DFT results

IrBe2 [Cmcm, #63]
functional: r²SCAN+rVV10
net magnetic moment μ: 0.00 μB/atom

BaOs4B4 [P4_2/n, #86], (1 1 0)-oriented surface
functional: DFT (r2SCAN)
workfunction: 2.07 eV

Li2MgGa4 [P6_3/mmc, #194], (11-20)-oriented surface
functional: DFT (r2SCAN)
surface energy: 0.78 J/m^2

Rb4K4Pt [I4/m]
functional: DFT (r2SCAN)
D_calc: 1.88 g cm⁻³
signed distance to the hull of all other phases (positive above): 91 meV/atom
E_coh: 1.31 eV/atom
DOS(EF): 0.60 per eV per atom

Si19C4 [I-43m, #217]
functional: hybrid DFT (HSE06)
calculated electronic band gap: 0.00 eV

Zr [R-3m, #166], (11-23)-oriented surface
functional: r²SCAN+D4
surface energy: 1.81 J/m^2
observed: Zr (α (hcp), P63/mmc): mean surface energy = 1.9 J/m²

YBiGaAlO6 [P2_1, #4]
functional: DFT (r2SCAN)
D_calc: 7.45 g cm⁻³
signed distance to the hull of all other phases (positive above): 68 meV/atom
E_coh: 5.61 eV/atom

CuCd3AlTe5 [C222_1, #20]
functional: r²SCAN+rVV10
bulk elastic modulus: 48 GPa

KCu3O2 [P-3m1], (01-12) surface
functional: r²SCAN+rVV10
surface energy: 0.44 J/m^2

HfTeS [C2/m, #12]
functional: Boltzmann transport at a constant relaxation time (r²SCAN's bands fitted to HSE06's, with spin-orbit coupling)
p-type conductivity mass at 300 K and a doping level of 10²⁰ cm⁻³: 0.27 m0
S (p-type, 10²⁰ cm⁻³, 300 K, constant τ): 73 μV K⁻¹
best-to-worst-axis S²σ ratio at 300 K, at the electron concentration that maximises the best-axis S²σ: 8.0
peak σS² along the most favourable axis relative to σS² along the least favourable axis at equal p-type doping (300 K): 232.4
complexity factor Nv*K* at an electron doping level of 10²⁰ cm⁻³ and T = 300 K: 3.9
complexity factor (p-type, 10²⁰ carriers/cm³, 300 K): 2.8

LiAgGa2Te4 [I-42m]
functional: r²SCAN+rVV10
net magnetic moment μ: 0.00 μB/atom

TlGeTe2 [P2_1/c, #14]
functional: DFT (r2SCAN)
D_calc: 5.96 g cm⁻³
signed distance to the hull of all other phases (positive above): 8 meV/atom
E_coh: 2.83 eV/atom

ordered InAs0.6P0.4 [C2, #5]
functional: hybrid DFT (HSE06)
calculated electronic band gap: 0.81 eV
observed: InAs0.6P0.4 (alloy, F-43m): band gap = 0.79 eV (film, 77 K, photoluminescence)

Sr3Ca2Pt4Zn2P6 [P-3m1]
functional: DFT (r2SCAN)
highest Drude plasma frequency along any direction: 5.31 eV
ρλ product: 21.4 10⁻¹⁶ Ω m²
resistivity × electron MFP, best axis: 14.3 10⁻¹⁶ Ω m²
rms group velocity of electrons at the Fermi energy: 7.32 10⁵ m/s
ratio of the second-smallest to the smallest plasma frequency: 17.7

ordered W0.125Mo0.875O3 [R3, #146]
functional: r²SCAN+U
modulus of elasticity in shear: 27 GPa
E: 64 GPa

SrHg3Ti4O12 [R-3, #148], gap: HSE06, wavelength: 450, thickness: 500
functional: r²SCAN with independent particles and HSE06's gap, at 450 nm
sub-direct-gap refractive index n(450 nm): 2.66
Δn at 450 nm (for hν < direct Eg): 0.011

ordered Cd0.875Zn0.125Te [F-43m, #216], (2 1 0)-oriented surface
functional: r²SCAN+rVV10
surface energy: 0.57 J/m^2

HgGaSi5As3 [P1]
functional: G0W0 with spin-orbit coupling
calculated electronic band gap: 1.42 eV

PbGeTeSe [R3m, #160]
functional: hybrid DFT (HSE06)
calculated lowest direct bandgap: 1.02 eV

Cu(BF4)F [P2_1/c, #14]
functional: HSE06, on the structure from r²SCAN, of the electrons alone, at long wavelengths
refractive index: 1.395
birefringence magnitude: 0.050

TiNbVO6 [P2_1, #4]
functional: DFT (r2SCAN)
remark: without LO-TO splitting
highest Γ-point phonon frequency: 804 cm^-1

LiAgHg2CdTe4 [P-42m], (001) surface
functional: r²SCAN+rVV10
surface energy: 0.32 J/m^2

La3Cu9Zn2 [Immm, #71]
functional: DFT (r2SCAN)
ΔHf: -0.17 eV/atom

Hf3Si2N3 [I4/mmm, #139]
functional: DFT-PBEsol
ΔHf: -1.24 eV/atom